Crystal & Symmetry & Case & measured & Method & Remark & Result \\
\hline
Ca2SnSe4 & Cmmm & - & - & DFT (PBEsol) & - & bulk modulus 37 GPa \\
TiAl2 & P6422 & - & TiAl2 (Cmmm): volume 16.09 Å³/atom (diffraction) & r2SCAN+SOC & - & volume 16.6 Å³ per atom \\
LuAuSi & P-6m2 & +2.25% [0001] uniaxial strain & unstrained LuAuSi (P-6m2): volume 18.79 Å³/atom (diffraction) & PET-OMat-S (machine-learned potential) & - & volume 19.5 Å³ per atom \\
Pb2HfSnO6 & P4/mmm & - & - & DFT (PBEsol) & - & onset of strong absorption (10 per μm) 3.415 eV; reflectance at 589 nm 21.89 %; refractive index at 589 nm 2.758; extinction coefficient at 589 nm 0.000; refractive index at 193 nm 2.112; extinction coefficient at 193 nm 2.125 \\
YAuZn2Ge & I4mm & - & - & hybrid DFT (HSE06) & - & lowest optical phonon at the zone centre (negative if imaginary) 75.03 cm⁻¹ \\
Ge3S2Se2Te2 & P3m1 & - & - & HSE06+D3(BJ) & doubtful: it includes the strain energy of another functional's geometry & formation energy -0.10 eV per atom \\
TaMoSi2C4 & P3m1 & - & - & DFT (PBEsol) & - & elastic constant C33 400.5 GPa; elastic constant C44 45.82 GPa; Poisson's ratio (Hill average) 0.330; longitudinal speed of sound in a polycrystal 6.957 km/s; transverse speed of sound in a polycrystal 3.503 km/s; elastic Debye temperature 513.1 K \\
AlFeNi2C & P4/mmm & - & - & DFT (r2SCAN) & - & lattice constant a 3.738 Å; lattice constant c 3.792 Å; density 6.653 g/cm³; mean distance to the nearest neighbour 2.029 Å \\